Relaxed structures from a DFT study of Sn on Se's site in Sb2Se3 (Pnma)

They can include metastable forms and reference structures, such as a clean host or a free molecule. Learned potentials proposed many of the starting structures, and made any amorphous part.

A periodic cell (Sb48Se71Sn, charge +2), relaxed in r2SCAN+rVV10:
120
Lattice="0 11.9659 11.609 0 11.9659 -11.609 -12.0115 0 11.609" pbc="T T T"
Se -0.656 10.94 -7.347
Se -0.591 14.915 -7.299
Sb -1.731 8.957 -5.359
Sb -1.731 12.94 -5.343
Sb -6.328 10.924 -3.867
Se -2.517 6.959 -3.564
Se -2.536 10.939 -3.554
Se -2.525 14.92 -3.556
Se -8.522 10.93 -2.296
Sb -0.37 2.961 -2.02
Sb -0.341 6.942 -1.986
Sb -0.347 10.927 -1.999
Sb -0.365 14.914 -1.966
Sb -0.335 18.912 -2.005
Se -5.364 8.911 -1.554
Se -5.347 12.903 -1.477
Se -5.363 16.869 -1.513
Se -1.527 4.945 -0.646
Se -1.532 8.921 -0.643
Se -1.549 12.922 -0.624
Se -1.532 16.929 -0.636
Se -1.552 20.91 -0.638
Sb -7.764 8.886 -0.526
Sb -7.773 12.877 -0.491
Sb -4.306 10.891 0.257
Sb -4.229 14.928 0.443
Sb -4.179 6.867 0.49
Sb -4.245 18.864 0.48
Se -10.492 10.939 0.597
Se -6.651 6.819 1.344
Se -6.618 10.859 1.456
Se -6.608 14.881 1.545
Sb -11.608 12.977 2.026
Se -3.468 4.875 2.227
Se -3.453 8.805 2.163
Se -3.496 12.866 2.195
Se -3.485 16.903 2.282
Se -3.484 20.873 2.25
Se -9.468 8.969 3.538
Sb -5.735 12.992 3.523
Se -9.411 12.921 3.571
Se -9.461 16.929 3.565
Sb -5.643 8.794 3.686
Sb -5.629 4.868 3.804
Sb -5.668 20.882 3.813
Sb -5.676 16.899 3.86
Se -0.623 6.947 4.333
Se -0.633 10.934 4.277
Se -0.645 14.957 4.275
Se -0.637 18.935 4.276
Se -4.363 10.798 4.889
Se -4.597 14.833 5.133
Se -4.468 22.893 5.138
Se -4.446 2.905 5.17
Se -4.48 6.849 5.162
Se -4.464 18.916 5.184
Sb -10.263 6.94 5.32
Sb -10.302 10.949 5.348
Sb -10.237 14.976 5.375
Sb -10.249 18.948 5.389
Sb -1.675 8.942 6.224
Sb -1.75 13.001 6.155
Sb -1.76 16.954 6.233
Sb -1.726 4.97 6.259
Se -7.463 8.849 6.328
Se -7.552 4.864 6.407
Se -7.549 20.945 6.384
Se -7.491 16.928 6.458
Sn -7.409 11.542 7.244
Se -11.381 4.961 7.266
Se -11.357 8.954 7.292
Se -11.358 12.922 7.314
Se -11.347 16.911 7.306
Sb -5.016 9.94 7.378
Sb -6.355 2.901 7.741
Sb -6.346 18.963 7.725
Sb -6.337 6.818 7.77
Se -2.507 6.943 8.044
Se -2.435 11.017 8.019
Se -2.546 14.938 8.017
Sb -6.348 15.056 8.034
Se -8.529 2.896 9.324
Se -8.529 6.905 9.335
Se -8.62 14.811 9.298
Se -8.542 18.911 9.298
Se -8.692 10.887 9.427
Sb -0.257 10.94 9.826
Se -5.448 16.795 9.88
Se -5.419 12.848 10.116
Se -5.387 8.891 10.178
Se -1.535 12.95 11.015
Sb -7.771 4.947 11.089
Sb -7.802 16.886 11.126
Sb -7.774 8.894 11.206
Sb -7.794 12.863 11.206
Sb -4.293 10.861 12.032
Sb -4.282 14.749 11.999
Se -10.446 2.971 12.227
Se -10.461 6.942 12.222
Se -10.474 14.927 12.216
Se -10.469 18.921 12.212
Se -10.515 10.928 12.251
Se -6.679 14.902 13.012
Se -6.667 6.906 13.072
Se -6.68 10.901 13.101
Sb -11.621 4.955 13.586
Sb -11.658 8.933 13.606
Sb -11.663 12.936 13.598
Sb -11.642 16.931 13.569
Sb -11.657 20.892 13.633
Se -3.511 12.898 13.836
Se -9.485 12.947 15.142
Se -9.474 16.928 15.137
Se -9.485 8.938 15.156
Sb -5.684 12.908 15.438
Sb -10.262 10.969 16.947
Sb -10.284 14.931 16.973
Se -7.546 12.898 17.993
Se -11.394 12.95 18.844
Se -11.326 8.958 18.915

A periodic cell (Sb48Se71Sn, charge +4), relaxed in r2SCAN+rVV10:
120
Lattice="0 11.9659 11.609 0 11.9659 -11.609 -12.0115 0 11.609" pbc="T T T"
Se -0.621 10.985 -7.329
Se -0.628 14.936 -7.333
Sb -1.745 12.961 -5.379
Sb -1.715 8.953 -5.339
Sb -6.322 10.987 -3.82
Se -2.518 6.984 -3.556
Se -2.521 10.976 -3.557
Se -2.52 14.952 -3.562
Se -8.518 11.026 -2.285
Sb -0.382 2.982 -1.992
Sb -0.359 6.988 -1.985
Sb -0.363 18.932 -1.985
Sb -0.372 10.928 -1.936
Sb -0.375 14.985 -1.939
Se -5.356 8.993 -1.497
Se -5.341 16.903 -1.477
Se -5.335 12.947 -1.429
Se -1.516 4.996 -0.599
Se -1.571 8.915 -0.579
Se -1.534 12.961 -0.606
Se -1.569 17.004 -0.58
Se -1.516 20.926 -0.602
Sb -7.783 9.065 -0.53
Sb -7.738 12.941 -0.367
Sb -4.262 10.949 0.389
Sb -4.257 14.938 0.397
Sb -4.169 7.046 0.591
Se -10.462 10.953 0.579
Sb -4.169 18.841 0.579
Se -6.685 6.943 1.416
Se -6.627 10.945 1.5
Se -6.624 14.946 1.506
Sb -11.604 12.964 1.963
Se -3.462 12.937 2.234
Se -3.461 4.974 2.296
Se -3.528 8.932 2.32
Se -3.534 16.971 2.318
Se -3.458 20.929 2.297
Se -9.438 8.934 3.521
Se -9.402 12.961 3.503
Se -9.437 16.991 3.521
Sb -5.659 12.956 3.623
Sb -5.638 4.957 3.885
Sb -5.636 20.954 3.88
Sb -5.725 8.961 3.999
Sb -5.736 16.94 4.005
Se -0.636 6.981 4.31
Se -0.674 10.981 4.302
Se -0.675 14.943 4.304
Se -0.637 18.946 4.317
Se -4.434 2.942 5.17
Se -4.448 6.934 5.217
Sb -10.222 10.842 5.177
Se -4.554 10.979 5.168
Se -4.551 14.922 5.167
Sb -10.236 15.1 5.188
Se -4.453 18.966 5.216
Se -4.434 22.969 5.171
Sb -10.302 6.906 5.426
Sb -10.3 19.025 5.419
Sb -1.753 8.979 6.214
Sb -1.769 12.966 6.235
Sb -1.754 16.948 6.215
Sb -1.718 5.008 6.264
Se -7.529 0.989 6.402
Se -7.533 4.889 6.405
Se -7.535 21.017 6.405
Se -7.451 8.868 6.516
Se -7.441 17.018 6.506
Se -11.383 4.98 7.284
Se -11.338 8.986 7.292
Sn -8.771 12.964 7.33
Se -11.338 16.935 7.282
Se -11.455 12.955 7.581
Sb -6.321 2.945 7.781
Sb -6.302 6.81 7.783
Sb -6.313 19.087 7.778
Se -2.558 10.943 8.049
Se -2.519 6.969 8.052
Sb -6.232 10.663 8.117
Se -2.555 14.98 8.052
Sb -6.228 15.22 8.127
Se -8.516 2.909 9.324
Se -8.514 6.871 9.341
Se -8.587 11.025 9.27
Se -8.587 14.894 9.284
Se -8.524 19.017 9.334
Sb -0.387 10.971 9.613
Se -5.394 8.964 9.974
Se -5.395 16.938 9.973
Se -5.344 12.955 10.166
Se -1.534 12.962 11.004
Sb -7.775 4.851 11.084
Sb -7.721 8.709 11.254
Sb -7.723 17.175 11.253
Sb -7.666 12.953 11.359
Sb -4.203 10.988 12.135
Sb -4.203 14.9 12.116
Se -10.457 3.005 12.195
Se -10.437 7.017 12.232
Se -10.462 10.964 12.225
Se -10.46 14.965 12.224
Se -10.436 18.907 12.231
Se -6.681 6.992 13.029
Se -6.653 10.931 13.07
Se -6.649 14.977 13.064
Sb -11.644 5.003 13.514
Sb -11.641 20.925 13.514
Sb -11.656 8.995 13.606
Sb -11.65 12.967 13.55
Sb -11.655 16.937 13.607
Se -3.496 12.953 13.891
Se -9.487 12.964 15.145
Se -9.488 9 15.175
Se -9.488 16.927 15.179
Sb -5.74 12.955 15.513
Sb -10.293 10.996 16.949
Sb -10.295 14.935 16.95
Se -11.381 8.98 18.894
Se -11.417 12.962 18.92

A periodic cell (Sb48Se71Sn, charge -1, atomic moments summing to 0.5 μB), relaxed in r2SCAN+rVV10:
120
Lattice="0 11.9659 11.609 0 11.9659 -11.609 -12.0115 0 11.609" pbc="T T T"
Se -0.69 10.977 -7.319
Se -0.688 14.957 -7.311
Sb -1.749 8.987 -5.352
Sb -1.766 12.966 -5.409
Sb -6.365 10.97 -3.745
Se -2.531 6.991 -3.534
Se -2.518 10.977 -3.549
Se -2.519 14.948 -3.546
Se -8.538 10.969 -2.179
Sb -0.357 3.001 -1.97
Sb -0.36 6.992 -1.974
Sb -0.358 10.968 -1.967
Sb -0.354 14.948 -1.969
Sb -0.362 18.927 -1.971
Se -5.369 8.98 -1.427
Se -5.374 12.964 -1.442
Se -5.361 16.947 -1.426
Se -1.544 5.007 -0.613
Se -1.54 8.998 -0.61
Se -1.532 12.961 -0.598
Se -1.536 16.923 -0.608
Se -1.543 20.922 -0.608
Sb -7.745 8.963 -0.386
Sb -7.741 12.96 -0.377
Sb -4.258 6.945 0.474
Sb -4.236 10.976 0.54
Sb -4.231 14.964 0.541
Sb -4.252 18.996 0.472
Se -10.53 10.981 0.65
Se -6.623 7.004 1.583
Se -6.631 10.984 1.589
Se -6.629 14.946 1.587
Se -6.621 18.928 1.58
Sb -11.772 12.972 1.992
Se -3.457 4.998 2.308
Se -3.442 9.005 2.325
Se -3.414 12.966 2.295
Se -3.443 16.928 2.327
Se -3.456 20.939 2.309
Se -9.57 12.965 3.518
Se -9.483 8.976 3.558
Se -9.487 16.954 3.56
Sb -5.638 4.989 3.835
Sb -5.629 8.962 3.826
Sb -5.633 16.982 3.824
Sb -5.64 20.955 3.833
Sb -5.694 12.969 3.857
Se -0.643 6.981 4.326
Se -0.641 10.968 4.342
Se -0.642 14.958 4.34
Se -0.642 18.945 4.32
Se -4.494 2.995 5.239
Se -4.47 6.974 5.23
Se -4.469 10.982 5.212
Se -4.473 14.953 5.212
Se -4.473 18.962 5.227
Se -4.495 22.938 5.239
Sb -10.273 7.004 5.372
Sb -10.278 11.009 5.365
Sb -10.278 14.918 5.372
Sb -10.273 18.927 5.374
Sb -1.755 4.975 6.261
Sb -1.753 8.97 6.281
Sn -7.747 12.962 6.306
Sb -1.747 12.964 6.278
Sb -1.751 16.958 6.273
Se -7.554 0.999 6.511
Se -7.561 4.974 6.491
Se -7.574 8.913 6.456
Se -7.574 17.009 6.455
Se -7.562 20.952 6.491
Se -11.367 12.964 7.249
Se -11.378 5 7.327
Se -11.373 8.99 7.304
Se -11.377 16.938 7.308
Sb -6.294 10.892 7.692
Sb -6.288 15.032 7.692
Sb -6.368 6.953 7.798
Sb -6.373 18.967 7.799
Sb -6.362 2.985 7.864
Se -2.535 6.974 8.081
Se -2.533 10.966 8.078
Se -2.53 14.966 8.075
Se -8.535 2.992 9.43
Se -8.519 6.986 9.421
Se -8.47 10.957 9.366
Se -8.465 14.969 9.367
Se -8.519 18.94 9.424
Sb -0.359 10.958 9.644
Se -5.311 12.967 10.181
Se -5.323 8.937 10.25
Se -5.328 16.996 10.253
Se -1.567 12.967 10.964
Sb -7.732 12.96 11.13
Sb -7.737 4.994 11.222
Sb -7.734 8.991 11.222
Sb -7.738 16.927 11.226
Sb -4.257 10.989 12.083
Sb -4.258 14.951 12.083
Se -10.529 2.989 12.254
Se -10.491 6.995 12.251
Se -10.475 10.974 12.255
Se -10.474 14.952 12.255
Se -10.492 18.939 12.255
Se -6.631 10.979 13.158
Se -6.63 14.954 13.161
Sb -11.665 5.001 13.624
Sb -11.652 8.987 13.624
Sb -11.652 12.966 13.617
Sb -11.65 16.948 13.623
Sb -11.667 20.94 13.628
Se -3.481 12.969 13.916
Se -9.486 8.984 15.194
Se -9.485 12.962 15.203
Se -9.484 16.945 15.192
Sb -5.652 12.97 15.46
Sb -10.275 10.97 17.007
Sb -10.275 14.958 17.003
Se -11.379 8.964 18.942
Se -11.374 12.966 18.947

A periodic cell (Sb48Se71Sn, charge +3, atomic moments summing to 0.5 μB), relaxed in r2SCAN+rVV10:
120
Lattice="0 11.9659 11.609 0 11.9659 -11.609 -12.0115 0 11.609" pbc="T T T"
Se -0.648 10.968 -7.316
Se -0.654 14.935 -7.315
Sb -1.808 12.956 -5.358
Sb -1.724 8.943 -5.344
Sb -6.322 10.976 -3.818
Se -2.515 6.972 -3.54
Se -2.546 10.951 -3.549
Se -2.548 14.954 -3.549
Se -8.515 11.007 -2.273
Sb -0.372 2.979 -1.965
Sb -0.353 6.976 -1.974
Sb -0.374 10.958 -1.984
Sb -0.374 14.942 -1.986
Sb -0.355 18.925 -1.973
Se -5.343 8.987 -1.475
Se -5.345 16.897 -1.475
Se -5.335 12.944 -1.435
Se -1.513 4.989 -0.584
Se -1.534 8.95 -0.596
Se -1.537 12.951 -0.61
Se -1.537 16.954 -0.597
Se -1.516 20.915 -0.586
Sb -7.773 9.05 -0.517
Sb -7.726 12.941 -0.369
Sb -4.254 10.952 0.411
Sb -4.256 14.954 0.414
Sb -4.173 7.041 0.566
Se -10.45 10.947 0.623
Sb -4.181 18.862 0.56
Se -6.673 6.951 1.434
Se -6.622 10.947 1.516
Se -6.626 14.939 1.517
Sb -11.603 12.956 1.99
Se -3.457 12.944 2.25
Se -3.474 4.981 2.311
Se -3.522 8.938 2.316
Se -3.53 16.958 2.313
Se -3.479 20.909 2.309
Se -9.446 8.949 3.574
Se -9.425 12.953 3.57
Sb -5.645 12.953 3.648
Se -9.448 16.954 3.578
Sb -5.666 4.961 3.902
Sb -5.672 20.933 3.899
Sb -5.711 8.969 4.004
Sb -5.715 16.924 4.009
Se -0.628 6.977 4.326
Se -0.66 10.968 4.322
Se -0.659 14.937 4.323
Se -0.625 18.927 4.326
Se -4.456 2.957 5.182
Se -4.449 6.934 5.222
Se -4.526 10.979 5.186
Se -4.521 14.911 5.183
Se -4.451 18.956 5.222
Se -4.457 22.934 5.178
Sb -10.271 10.89 5.288
Sb -10.28 15.017 5.299
Sb -10.274 6.923 5.408
Sb -10.275 18.983 5.407
Sb -1.735 8.973 6.245
Sb -1.75 12.952 6.246
Sb -1.736 16.935 6.242
Sb -1.725 4.999 6.262
Se -7.53 0.978 6.418
Se -7.526 4.914 6.432
Se -7.529 20.977 6.429
Se -7.424 8.924 6.524
Se -7.415 16.963 6.528
Se -11.371 4.968 7.311
Se -11.352 8.969 7.306
Se -11.354 16.937 7.307
Sn -8.512 12.933 7.355
Se -11.426 12.954 7.372
Sb -6.324 2.943 7.789
Sb -6.297 6.857 7.804
Sb -6.298 19.032 7.799
Se -2.517 6.967 8.07
Sb -6.176 10.77 8.092
Se -2.541 10.947 8.072
Se -2.54 14.957 8.07
Sb -6.162 15.129 8.123
Se -8.513 2.915 9.339
Se -8.538 11.007 9.296
Se -8.53 14.875 9.297
Se -8.501 6.897 9.36
Se -8.503 18.99 9.357
Sb -0.371 10.955 9.644
Se -5.344 8.943 10.05
Se -5.345 16.946 10.043
Se -5.33 12.945 10.177
Se -1.524 12.951 11.028
Sb -7.775 4.869 11.094
Sb -7.668 8.732 11.28
Sb -7.668 12.943 11.344
Sb -7.674 17.152 11.277
Sb -4.192 10.958 12.142
Sb -4.186 14.927 12.147
Se -10.446 2.995 12.233
Se -10.432 6.997 12.247
Se -10.447 10.963 12.223
Se -10.443 14.944 12.22
Se -10.431 18.907 12.243
Se -6.676 6.97 13.051
Se -6.636 10.932 13.094
Se -6.636 14.959 13.086
Sb -11.621 4.99 13.581
Sb -11.637 8.986 13.595
Sb -11.631 12.956 13.559
Sb -11.634 16.923 13.593
Sb -11.623 20.919 13.581
Se -3.48 12.945 13.913
Se -9.478 8.982 15.185
Se -9.482 12.953 15.164
Se -9.475 16.922 15.183
Sb -5.711 12.949 15.493
Sb -10.285 10.976 16.975
Sb -10.282 14.931 16.973
Se -11.369 8.973 18.92
Se -11.397 12.954 18.931

A periodic cell (Sb24Se35Sn, charge -2), relaxed in r2SCAN+rVV10 with forces of up to 0.15 eV/Å left:
60
Lattice="0 0 -11.609 0 -11.9659 0 -12.0115 0 0" pbc="T T T"
Sb -4.28 -4.919 -11.175
Se -10.55 -9.035 -11.013
Sb -4.199 -8.99 -11.013
Se -10.514 -5.045 -11.021
Se -10.554 -1.036 -10.998
Sb -4.199 -0.861 -11.016
Se -6.619 -8.942 -9.986
Se -6.621 -0.944 -10.015
Se -6.582 -4.923 -9.945
Sb -11.874 -11.016 -9.696
Sb -11.698 -7.03 -9.66
Sb -11.703 -3.049 -9.665
Se -3.29 -10.926 -9.332
Se -3.407 -6.942 -9.27
Se -3.408 -2.923 -9.272
Se -9.626 -10.997 -8.162
Se -9.506 -7.014 -8.126
Se -9.517 -3.025 -8.127
Sb -5.597 -6.917 -7.79
Sb -5.606 -2.965 -7.808
Sb -5.862 -10.887 -7.574
Se -0.694 -1.006 -7.361
Se -0.692 -8.991 -7.347
Se -0.641 -5.006 -7.34
Se -4.497 -8.909 -6.35
Se -4.47 -4.917 -6.357
Se -4.517 -0.905 -6.354
Sb -10.243 -9.091 -6.293
Sb -10.258 -5.045 -6.324
Sb -10.264 -0.987 -6.311
Sb -1.767 -10.964 -5.479
Sb -1.748 -7.001 -5.41
Sb -1.749 -2.985 -5.389
Sn -7.757 -10.956 -5.308
Se -7.593 -3.059 -5.172
Se -7.598 -6.951 -5.144
Se -11.347 -10.99 -4.452
Se -11.364 -6.987 -4.371
Se -11.361 -3.012 -4.371
Sb -6.291 -1.08 -3.971
Sb -6.346 -8.913 -3.849
Sb -6.412 -4.995 -3.791
Se -2.463 -8.988 -3.61
Se -2.499 -4.985 -3.582
Se -2.458 -0.986 -3.602
Se -8.485 -8.921 -2.16
Se -8.542 -4.958 -2.166
Se -8.472 -0.972 -2.207
Sb -0.292 -8.93 -2.026
Sb -0.324 -4.96 -2.038
Sb -0.284 -0.994 -2.031
Se -5.288 -10.918 -1.399
Se -5.327 -2.992 -1.377
Se -5.339 -6.902 -1.345
Se -1.513 -10.942 -0.734
Se -1.539 -6.963 -0.696
Se -1.537 -2.946 -0.696
Sb -7.689 -10.982 -0.437
Sb -7.72 -2.945 -0.405
Sb -7.71 -7 -0.324

A periodic cell (Sb48Se71Sn, charge -2), relaxed in r2SCAN+rVV10:
120
Lattice="0 11.9659 11.609 0 11.9659 -11.609 -12.0115 0 11.609" pbc="T T T"
Se -0.691 10.989 -7.291
Se -0.701 14.97 -7.291
Sb -1.762 12.983 -5.418
Sb -1.746 9.009 -5.336
Sb -6.374 10.984 -3.702
Se -2.524 7.011 -3.509
Se -2.494 10.998 -3.535
Se -2.496 14.963 -3.535
Se -8.538 10.995 -2.137
Sb -0.327 10.97 -1.963
Sb -0.325 14.981 -1.963
Sb -0.353 18.944 -1.951
Sb -0.358 3.016 -1.946
Sb -0.355 7.007 -1.941
Se -5.374 8.994 -1.428
Se -5.354 12.989 -1.407
Se -5.373 16.991 -1.441
Se -1.549 5.022 -0.592
Se -1.539 9.02 -0.597
Se -1.488 12.981 -0.622
Se -1.537 16.944 -0.599
Se -1.547 20.939 -0.592
Sb -7.714 9.019 -0.325
Sb -7.712 12.982 -0.328
Sb -4.263 7.006 0.506
Sb -4.267 19.004 0.476
Sb -4.179 11.071 0.622
Sb -4.176 14.93 0.633
Se -10.53 10.999 0.679
Se -6.611 7.058 1.637
Se -6.624 11 1.586
Se -6.624 14.978 1.597
Se -6.611 18.932 1.618
Sb -11.788 12.987 2.018
Se -3.467 5.035 2.337
Se -3.301 12.995 2.285
Se -3.47 20.958 2.322
Se -3.429 9.043 2.368
Se -3.427 16.952 2.36
Se -9.481 8.986 3.578
Se -9.59 12.98 3.552
Se -9.478 16.975 3.579
Sb -5.638 5.04 3.876
Sb -5.615 9.017 3.88
Sb -5.611 16.994 3.868
Sb -5.632 20.967 3.87
Sb -5.859 13.012 4.089
Se -0.638 6.997 4.347
Se -0.635 18.958 4.347
Se -0.643 10.987 4.365
Se -0.64 14.971 4.369
Se -4.498 3.032 5.267
Se -4.467 7.018 5.272
Se -4.477 11.034 5.275
Se -4.471 14.977 5.269
Se -4.468 18.987 5.265
Se -4.497 22.958 5.271
Sb -10.261 7.02 5.39
Sb -10.26 11.033 5.409
Sb -10.258 14.909 5.418
Sb -10.263 18.929 5.391
Sb -1.747 4.98 6.27
Sb -1.751 8.976 6.308
Sb -1.745 12.979 6.294
Sb -1.748 16.978 6.304
Sn -7.771 12.992 6.362
Se -7.556 1.013 6.532
Se -7.564 4.998 6.531
Se -7.582 8.94 6.47
Se -7.583 17.027 6.467
Se -7.569 20.966 6.531
Se -11.374 5.014 7.349
Se -11.368 8.994 7.316
Se -11.355 12.982 7.253
Se -11.369 16.971 7.318
Sb -6.341 10.913 7.732
Sb -6.331 15.056 7.742
Sb -6.377 3.007 7.904
Sb -6.392 6.977 7.873
Sb -6.404 18.983 7.864
Se -2.527 6.985 8.104
Se -2.527 10.976 8.099
Se -2.526 14.984 8.098
Se -8.479 10.978 9.437
Se -8.473 15.012 9.44
Se -8.535 3.015 9.472
Se -8.536 7.017 9.464
Se -8.542 18.952 9.466
Sb -0.357 10.967 9.66
Se -5.323 13.002 10.216
Se -5.339 8.963 10.279
Se -5.333 17.026 10.304
Se -1.569 12.982 10.985
Sb -7.728 12.983 11.195
Sb -7.704 4.981 11.29
Sb -7.754 9.004 11.251
Sb -7.751 16.965 11.262
Sb -4.265 11.021 12.115
Sb -4.272 14.994 12.113
Se -10.529 2.996 12.288
Se -10.489 7.008 12.28
Se -10.478 10.989 12.281
Se -10.48 14.974 12.278
Se -10.488 18.951 12.282
Se -6.633 11.002 13.196
Se -6.632 14.986 13.213
Sb -11.656 9.002 13.638
Sb -11.699 12.988 13.621
Sb -11.66 16.971 13.638
Sb -11.658 5.011 13.659
Sb -11.664 20.957 13.651
Se -3.488 12.988 13.943
Se -9.484 8.997 15.205
Se -9.502 12.98 15.21
Se -9.485 16.958 15.206
Sb -5.656 12.999 15.5
Sb -10.266 10.989 17.01
Sb -10.265 14.967 17.016
Se -11.375 8.984 18.96
Se -11.367 12.98 18.965

A periodic cell (Sb48Se71Sn), relaxed in r2SCAN+rVV10:
120
Lattice="0 11.9659 11.609 0 11.9659 -11.609 -12.0115 0 11.609" pbc="T T T"
Se -0.723 10.927 -7.372
Se -0.653 14.906 -7.344
Sb -1.768 12.905 -5.475
Sb -1.737 8.95 -5.383
Sb -6.327 10.848 -3.852
Se -2.521 6.922 -3.578
Se -2.509 10.929 -3.594
Se -2.529 14.89 -3.598
Se -8.525 10.853 -2.275
Sb -0.333 6.931 -2.051
Sb -0.364 2.939 -2.025
Sb -0.323 10.917 -2.018
Sb -0.386 14.896 -1.999
Sb -0.362 18.885 -1.999
Se -5.341 8.875 -1.497
Se -5.367 12.88 -1.545
Se -5.367 16.848 -1.528
Se -1.515 4.945 -0.657
Se -1.507 8.929 -0.674
Se -1.542 20.891 -0.662
Se -1.545 12.901 -0.646
Se -1.562 16.882 -0.65
Sb -7.753 8.871 -0.519
Sb -7.749 12.881 -0.505
Sb -4.235 10.868 0.342
Sb -4.278 18.96 0.348
Sb -4.18 6.796 0.426
Sb -4.276 14.988 0.4
Se -10.471 10.911 0.605
Se -6.595 10.901 1.472
Se -6.648 14.879 1.491
Se -6.538 6.936 1.583
Sb -11.655 12.907 1.959
Se -3.4 8.931 2.198
Se -3.47 12.912 2.2
Se -3.562 16.913 2.238
Se -3.497 20.836 2.23
Se -3.398 4.894 2.258
Se -9.472 8.911 3.507
Sb -5.702 12.928 3.517
Se -9.492 16.904 3.533
Sb -5.615 8.793 3.592
Se -9.479 12.914 3.553
Sb -5.61 4.864 3.716
Sb -5.665 20.869 3.798
Sb -5.694 16.889 3.858
Se -0.652 6.932 4.295
Se -0.629 10.901 4.288
Se -0.641 14.903 4.267
Se -0.635 18.901 4.272
Se -4.394 10.95 4.979
Se -4.46 6.905 5.144
Se -4.478 2.869 5.161
Se -4.618 14.868 5.164
Se -4.486 18.87 5.193
Se -4.496 22.812 5.176
Sb -10.256 6.936 5.29
Sb -10.298 10.972 5.338
Sb -10.283 14.933 5.346
Sb -10.282 18.891 5.344
Sb -1.767 4.927 6.224
Sb -1.745 8.905 6.217
Sb -1.737 12.9 6.222
Sb -1.758 16.904 6.225
Se -7.546 8.783 6.343
Se -7.557 4.832 6.36
Se -7.595 16.841 6.431
Se -7.555 20.816 6.433
Sn -7.88 12.486 6.853
Sb -5.785 10.552 7.192
Se -11.391 12.911 7.207
Se -11.383 4.929 7.265
Se -11.371 8.923 7.287
Se -11.387 16.892 7.265
Sb -6.303 6.819 7.57
Sb -6.344 2.861 7.718
Sb -6.331 14.85 7.747
Sb -6.366 18.815 7.731
Se -2.529 6.919 8.03
Se -2.485 10.941 8.037
Se -2.533 14.9 8.024
Se -8.617 11.211 9.159
Se -8.548 2.874 9.276
Se -8.487 6.892 9.268
Se -8.501 14.983 9.393
Se -8.523 18.843 9.366
Sb -0.325 10.917 9.621
Se -5.301 8.902 10.113
Se -5.35 12.905 10.152
Se -5.328 16.899 10.216
Sb -7.808 4.925 10.993
Se -1.526 12.912 10.967
Sb -7.668 8.838 11.149
Sb -7.806 12.875 11.054
Sb -7.732 16.851 11.201
Sb -4.277 10.891 12.02
Sb -4.261 14.8 12.008
Se -10.461 2.935 12.213
Se -10.449 6.933 12.19
Se -10.458 10.909 12.198
Se -10.488 14.905 12.216
Se -10.504 18.885 12.202
Se -6.726 6.953 12.947
Se -6.66 10.866 13.074
Se -6.592 14.899 13.18
Sb -11.638 4.946 13.54
Sb -11.631 8.928 13.562
Sb -11.645 12.899 13.561
Sb -11.68 16.897 13.576
Sb -11.653 20.888 13.594
Se -3.478 12.849 13.856
Se -9.479 8.915 15.148
Se -9.481 12.901 15.141
Se -9.487 16.9 15.112
Sb -5.654 12.871 15.381
Sb -10.262 10.92 16.948
Sb -10.282 14.91 16.934
Se -7.551 12.825 18.027
Se -11.378 8.91 18.895
Se -11.359 12.922 18.871

A periodic cell (Sb24Se35Sn), relaxed in r2SCAN+rVV10:
60
Lattice="0 0 -11.609 0 -11.9659 0 -12.0115 0 0" pbc="T T T"
Sb -4.236 -8.924 -11.183
Sb -4.232 -4.958 -11.158
Sb -4.238 -1.01 -11.185
Se -10.462 -9.01 -10.972
Se -10.5 -5.038 -10.979
Se -10.467 -1.052 -10.973
Se -6.658 -4.971 -10.098
Se -6.591 -8.956 -10.046
Se -6.594 -0.985 -10.045
Sb -11.66 -11.009 -9.668
Sb -11.694 -7.026 -9.635
Sb -11.701 -3.027 -9.644
Se -3.447 -10.96 -9.33
Se -3.451 -6.94 -9.305
Se -3.449 -2.99 -9.297
Se -9.548 -3.011 -8.056
Se -9.507 -10.982 -8.023
Sb -5.659 -10.924 -7.98
Se -9.54 -6.998 -8.047
Sb -5.635 -6.931 -7.801
Sb -5.643 -2.981 -7.807
Se -0.72 -8.982 -7.3
Se -0.683 -4.99 -7.288
Se -0.728 -0.989 -7.315
Se -4.529 -8.95 -6.444
Se -4.49 -4.954 -6.358
Se -4.571 -0.955 -6.413
Sb -10.307 -5.002 -6.27
Sb -10.346 -1.011 -6.253
Sb -10.334 -8.997 -6.235
Sb -1.831 -10.947 -5.418
Sb -1.785 -6.962 -5.364
Sb -1.796 -2.975 -5.35
Se -7.579 -7.002 -5.166
Se -7.609 -3.091 -5.175
Sn -8.107 -11.021 -4.747
Se -11.44 -10.977 -4.369
Se -11.411 -6.99 -4.308
Se -11.418 -2.987 -4.305
Sb -6.224 -8.955 -3.968
Sb -6.249 -1.132 -4.029
Sb -6.357 -5.036 -3.908
Se -2.526 -8.975 -3.556
Se -2.531 -4.976 -3.535
Se -2.529 -0.975 -3.547
Se -8.45 -9.024 -2.287
Se -8.475 -0.929 -2.274
Se -8.505 -4.984 -2.195
Sb -0.362 -8.948 -1.995
Sb -0.35 -4.959 -2
Sb -0.357 -0.969 -2.006
Se -5.287 -10.955 -1.435
Se -5.296 -6.941 -1.398
Se -5.296 -3.006 -1.402
Se -1.534 -10.936 -0.607
Se -1.541 -6.954 -0.634
Se -1.535 -2.952 -0.633
Sb -7.709 -10.967 -0.483
Sb -7.699 -6.953 -0.435
Sb -7.688 -3.018 -0.419
